Calculated properties

Ni3P (Pm-3m) by r²SCAN (remark: the magnetic order is undecided) → magnetic moment 0.33 μB per atom
half-Heusler ScNiSb (F-43m) by r²SCAN → magnetic moment 0.00 μB per atom
tetragonal Mn2VGa (P4/mmm) by r²SCAN → magnetic moment 1.00 μB per atom [measured: Mn2VGa (Fm-3m): saturation moment per atom = 0.45 μB (polycrystal, 5 K, SQUID VSM magnetisation)]
orthorhombic Mg3Cu3Ga8 (Immm) by r²SCAN → magnetic moment 0.00 μB per atom